Simulation summary

Calculations on SnGeSiS6 in Cc (-1% biaxial strain in the (001) plane) with r²SCAN yield a computed band gap of 2.15 eV. With HSEsol, we obtain for alpha-SnS in Pnma a computed band gap of 1.44 eV. Experiment gives SnS (Pnma) a band gap of 1.09 eV (orthorhombic, 300 K, direct). With r2SCAN+D3(BJ), we obtain for S4SnTi in Cm ((100)-plane biaxial strain: -3%, cell clamped out of plane) a computed band gap of 0.17 eV. Calculations on ordered Cd0.5Zn0.5S in P3m1 (-2.4% uniaxial deformation along [0001]) with GGA-PBEsol yield a computed band gap of 1.41 eV. With HSE03, we obtain for CdMnTe2 in P3m1 (remark: not the ground state) a computed band gap of 1.50 eV. As measured, CdMnTe2 (alloy, F-43m) has a band gap of 2.2 eV (293 K, optical absorption edge). With HSE06@PBE, we obtain for MoS2Se6W3 in P3m1 ((0001) biaxial strain, ε = -1.6%) a computed band gap of 1.03 eV. With GLLB-SC, we obtain for ordered Ga0.75Al0.25As in Cm ((001) biaxial strain, ε = -1%) a computed band gap of 1.41 eV. In the lab, Ga0.75Al0.25As (alloy, F-43m) shows a band gap of 1.81 eV (film, 300 K, direct, reflectivity). Calculations on AgCl in P63mc with GW (G0W0 from PBE) yield a computed band gap of 2.52 eV. Experimentally, AgCl (Fm-3m) has a band gap of 3.2 eV (298 K).